DFT results

* ScAlN2 (space group R3m), +1.6% uniaxial strain along [1-100]: DFT-PBEsol calculated minimum direct band gap 3.062 eV
* MgGeN2 (space group R-3m), +3% biaxial strain in the (0001) plane: HSE06@PBE calculated minimum direct band gap 3.315 eV; vs observed: MgGeN2 (Pna21): band gap 4.28 eV (film, optical transmittance)
* HfGeO4 (space group Cmmm, no. 65): DFT-PBE calculated minimum direct band gap 1.712 eV
* Li2ZnGe (space group F-43m, no. 216): DFT-r2SCAN calculated minimum direct band gap 0.908 eV